IrCoGeSi [P2_1, No. 4] (-1.5% uniaxial deformation along [100]) was studied in LAK, where its calculated band gap equals 0.00 eV.
Within PBEsol, GeCSi6 [Cm] (-3.6% biaxial strain in the (100) plane, other dimensions held) is found to have a density of states within about 0.2 eV of the Fermi level of 0.144 states/eV per atom, an energy relative to the unstrained cell of 36.89 meV/atom and a mean in-plane stress, positive in tension of -9.505 GPa.
Within CHGNet 0.3.0 (machine-learned potential), AsBiO4 [Cmcm, No. 63] (remark: without LO-TO splitting) is found to have a highest zone-center phonon frequency of 761 cm-1.
PbTiO2S [Pmm2, No. 25] was studied in PBEsol, where its mean electron effective mass equals 0.17 m_e.
Within rev-vdW-DF2, Hf2ZrNbO8 [P-4m2, No. 115] (remark: doubtful) is found to have a density of states within about 0.4 eV of the Fermi level of 0.260 states/eV per atom.
Within r²SCAN, Ti2VO5 [Cmcm, No. 63] is found to have a largest spin moment on one atom of 2.220 μB.
In2AlP2As [P3m1, No. 156] was studied in PBE (remark: without LO-TO splitting), where its highest zone-center phonon frequency equals 363 cm-1.
Within HSE06@PBE, Ca2BiNbO6 [Pmm2, No. 25] is found to have a calculated band gap of 2.57 eV.
Within PBEsol, HfTi3O8 [Cmmm, No. 65] (-3% equibiaxial strain in (100)) is found to have a hole mass (harmonic mean over directions) of 2.853 m_e, an energy relative to the unstrained cell of 39.72 meV/atom and a mean in-plane stress, positive in tension of -20.22 GPa.
Within r²SCAN, NbWV2Si4 [Pmm2, No. 25] (at the lattice parameters of NbZrV2Si4) is found to have a density of states within about 0.2 eV of the Fermi level of 0.657 states/eV per atom.
PZT 50/50 [P4mm, No. 99] was studied in r²SCAN (remark: doubtful: it includes the strain energy of another functional's geometry), where its energy relative to the Pmm2 structure equals -9.23 meV/atom.
Fe2CoNi2 [R-3m, No. 166] was studied in MEAM (force field), where its shear modulus (Hill average) equals 69.69 GPa, its Young's modulus (Hill average) equals 186.6 GPa, its elastic constant C11 equals 311.9 GPa, its elastic constant C12 equals 141.9 GPa, its elastic constant C13 equals 129.0 GPa and its elastic constant C33 equals 313.9 GPa.
4H-germanium [P6_3/mmc, No. 194] (+1.8% shear, axes [1-100] and [11-20]) was studied in PBE, where its energy relative to the unstrained cell equals 1.154 meV/atom and its shear stress equals 0.817 GPa.
Within SevenNet-0 (machine-learned potential), lutetium [P6_3/mmc, No. 194] is found to have a volume of 29.5 Å³/atom. In experiments on it, the volume is 29.69 Å³/atom (diffraction).
Within PET-OMat-S (machine-learned potential), rhombohedral LN [R3c, No. 161] (-0.5% equibiaxial strain in (10-10)) is found to have an energy relative to the unstrained cell of 0.379 meV/atom and a mean in-plane stress, positive in tension of -1.107 GPa.
Within PBEsol, KCaCO3F [P-6m2, No. 187] (-3.6% biaxial strain parallel to (0001), zero out-of-plane strain) (remark: without LO-TO splitting) is found to have a highest zone-center phonon frequency of 1501 cm-1.